{"formula": "SnGeO2", "case": "2D form", "xc": "r²SCAN", "remark": "doubtful", "ionization energy [eV]": 5.9}
{"formula": "trigonal Mo4SeTe7", "sg": "P3m1, No. 156", "case": "+1% uniaxial strain along [1-100], other dimensions held", "xc": "LDA", "remark": "doubtful: the gap is so narrow that the bands may be inverted", "electron effective mass [m₀]": 0.77}
{"formula": "orthorhombic Ga2AlAs3", "sg": "C222, No. 21", "xc": "SevenNet-0 (machine-learned potential)", "polycrystalline P-wave velocity [km/s]": 4.666, "S-wave velocity of the polycrystalline material [km/s]": 2.511, "elastic-constant Debye temperature TD [K]": 290.6}
{"formula": "trigonal Al3PAs2", "sg": "P3m1, No. 156", "xc": "PBEsol", "E_f [eV atom⁻¹]": -0.5}
{"formula": "trigonal ScTaInC", "sg": "P-3m1, No. 164", "case": "P3m1 order with 0% unlike pairs", "xc": "RPBE", "remark": "doubtful: it includes the strain energy of another functional's geometry", "total energy with respect to the P-6m2 configuration with 33% unlike-atom pairs [meV atom⁻¹]": 74.44}
{"formula": "orthorhombic YScAl2N4", "sg": "Fmmm, No. 69", "xc": "SevenNet-0 (machine-learned potential)", "mean atomic volume [Å3/atom]": 11}
{"formula": "hexagonal SiO2", "sg": "P6_222, No. 180", "case": "+0.5% biaxial strain in the (0001) plane", "xc": "Tersoff (force field)", "remark": "without LO-TO splitting", "ω_max(Γ) [cm⁻¹]": 1238, "experiment": "unstrained SiO2 (P42/mnm): highest zone-centre phonon 966.2 cm⁻¹ (Raman)"}
{"formula": "rock-salt NbC", "sg": "Fm-3m, No. 225", "xc": "r²SCAN", "remark": "without LO-TO splitting", "ω_max(Γ) [cm⁻¹]": 511, "experiment": "zone-centre TO phonon 17 THz (zone-centre optical mode, TO and LO not distinguished)"}